Calculated properties

compound & space group & case & functional & remark & result & expt. \\
\hline
CdSiN2 & I-42d, #122 & -0.75% isotropic strain within the (001) plane & PBEsol & - & strain energy E_s 0.915 meV atom⁻¹; mean in-plane stress (negative in compression) -1.636 GPa & - \\
MgCdHg2Se4 & I-42m, #121 & [100] axis strained uniaxially by -0.8% & r2SCAN & - & calculated minimum vertical band gap 0.629 eV & - \\
AlSiP & P3m1, #156 & [0001] axis strained uniaxially by -1.5% & r2SCAN & - & average volume per atom 20.3 Å³/atom & - \\
LuNi2Si2 & I4/mmm, #139 & [100] axis strained uniaxially by +1% & PET-OMat-S (machine-learned potential) & - & average volume per atom 14.6 Å³/atom & - \\
Nb3Au2 & I4/mmm, #139 & +1.2% isotropic strain within the (001) plane & HSE06 & - & average volume per atom 17.8 Å³/atom & unstrained Nb3Au2 (I4/mmm): volume = 17.34 Å³/atom (diffraction) \\
rhodium & P63/mmc, #194 & -2% isotropic strain within the (0001) plane & MEAM (force field) & - & average volume per atom 13.3 Å³/atom & unstrained Rh (Fm-3m): volume = 13.75 Å³/atom (diffraction) \\
PdAg3Zn4 & P4/mmm, #123 & - & HISS & - & average DOS within approximately ±0.2 eV of the Fermi level 0.233 states/eV per atom & - \\
Mo3Ir & Pm-3n, #223 & [111] axis strained uniaxially by -2% & PET-OMat-S (machine-learned potential) & - & strain energy E_s 3.525 meV atom⁻¹; uniaxial tensile stress (negative in compression) -3.463 GPa & - \\
NbTi5C6 & P-3m1, #164 & [0001] axis strained uniaxially by -1.5% & HSE06 & - & average volume per atom 10.1 Å³/atom & - \\
KNa2TlBrCl3 & Pm, #6 & -3% isotropic strain within the (001) plane & HSE06 & - & average volume per atom 27.8 Å³/atom & - \\
CoPtAl5 & Cm, #8 & - & LDA & - & average DOS within approximately ±0.2 eV of the Fermi level 0.413 states/eV per atom & - \\
Zr8Pt2AgAu & I4/mmm, #139 & -1.6% isotropic strain within the (100) plane & r2SCAN & - & minimum optical phonon frequency ω_min at the Γ point (imaginary modes negative) 37.62 cm⁻¹ & - \\
Ag2Pb2S3 & C2/m, #12 & constrained to the Na2Pb2S3 lattice & rVV10 & - & calculated energy gap 0.79 eV & - \\
Mg3HfZr2Ni6 & Immm, #71 & - & HISS & - & average volume per atom 14.8 Å³/atom & - \\
SrCaAu2Ga2 & P-3m1, #164 & - & LAK & doubtful: it includes the strain energy of another functional's geometry & E_form -0.70 eV/atom & - \\
ScTaGa & P4/nmm, #129 & - & HSE06 & doubtful: it includes the strain energy of another functional's geometry & E_form -0.47 eV/atom & - \\
La6Cu3Ni & Amm2, #38 & - & PBEsol & - & minimum optical phonon frequency ω_min at the Γ point (imaginary modes negative) -33.25 cm⁻¹ & - \\
In2Au3P5 & R3m, #160 & - & HSE06 & - & E_form 0.18 eV/atom & - \\
CsKHgO2 & I4mm, #107 & - & HSE06 & - & calculated minimum vertical band gap 3.520 eV & - \\
MgCd2Sn & P4/mmm & - & PBEsol & - & average DOS within approximately ±0.2 eV of the Fermi level 0.403 states/eV per atom; isotropic shear modulus μ (Hill approximation) 12.77 GPa; E_Hill 35.52 GPa; elastic stiffness c11 80.54 GPa; elastic stiffness c12 40.04 GPa; elastic stiffness c13 42.17 GPa & - \\
TiNbCN & R-3m, #166 & - & PBEsol & - & average volume per atom 10.2 Å³/atom & - \\
Ca6Si2SO & C2/m, #12 & - & HSE06 & - & avg. distance from O to its 6 NNs 2.415 Å; avg. distance from S to its 6 NNs 2.677 Å & - \\
K2SrTa2O7 & I4/mmm, #139 & at 9 gigapascals & HSE06 & - & calculated energy gap 3.58 eV & K2SrTa2O7 (I4/mmm): optical gap = 3.8 eV (roughly, at an unstated temperature, by diffuse reflectance, on a powder) \\
K3VS2Se2 & Cmm2 & - & r2SCAN & - & minimum optical phonon frequency ω_min at the Γ point (imaginary modes negative) 26.63 cm⁻¹; average high-frequency dielectric constant 2.069; polarization-averaged long-wavelength refractive index 1.438 & - \\
Ta3PtN & Pmmm & on the lattice of V3PtN & r2SCAN & - & mean nearest-neighbour distance 2.135 Å; ⟨d⟩ from the Ta site to its 2 NNs 1.993 Å & - \\
Ca4RuN4 & P-1, #2 & - & r2SCAN+SOC & doubtful: it includes the strain energy of another functional's geometry & E_form -0.78 eV/atom & - \\
MgCd3SeTe3 & Pm, #6 & - & LAK & - & directionally averaged hole effective mass (harmonic mean) 0.296 mₑ & - \\
Mg2CdZnSe4 & R3m, #160 & - & PBEsol+D3(BJ) & - & average electron effective mass 0.13 mₑ & - \\
Zr3CN2 & P-3m1, #164 & - & PET-OMAD-S (machine-learned potential) & - & average volume per atom 12.1 Å³/atom & - \\
tin(IV) iodide & P-43m, #215 & - & HSE06+D3 & - & calculated minimum vertical band gap 2.516 eV & SnI4 (Pa-3): optical gap = 2.6 eV (film, UV-vis absorption) \\
HfZr3Ge4Sb4 & I4mm, #107 & - & r2SCAN & - & average volume per atom 21.1 Å³/atom & - \\
Si4GeC3 & P-43m & - & r2SCAN & - & ρ_calc 3.625 g/cm^3; mean nearest-neighbour distance 1.995 Å; lattice parameter along the a axis 4.661 Å; avg. distance from C to its 4 NNs 1.966 Å; avg. distance from Ge to its 4 NNs 2.195 Å & - \\